Calculated properties

cubic cadmium selenide [F-43m, No. 216] | MACE-MPA-0 (machine-learned potential) | highest zone-center phonon frequency of the computed cell 157.0 1/cm
delafossite CoPtO2 | DFT (PBEsol) | length of lattice vector a 2.806 Å | c 17.72 Å | D_calc 11.79 g cm⁻³ | average nearest-neighbor distance ⟨dNN⟩ 1.911 Å | shortest nearest-neighbor distance 1.886 Å; vs expt.: a = 2.82, c = 17.8 Å (delafossite)
Ni4Pd3Pt2Fe3 [P2/m, No. 10], gold-for-platinum substitution, 1 in every 4 substituted | DFT (PBEsol) | length of lattice vector a 5.268 Å | unit cell dimension b 3.677 Å | c 8.311 Å | mean distance between the dopant and its 12 nearest neighbours 2.654 Å | volumetric strain based on volume per atom 0.545 %
ordered RuP0.5As0.5 (010) [Pmn21, No. 31], 16.9 Å thin film | DFT (PBEsol) | average nearest-neighbor distance ⟨dNN⟩ 2.387 Å | film thickness t from the outermost nuclear positions 16.13 Å | shortest nearest-neighbor distance 2.303 Å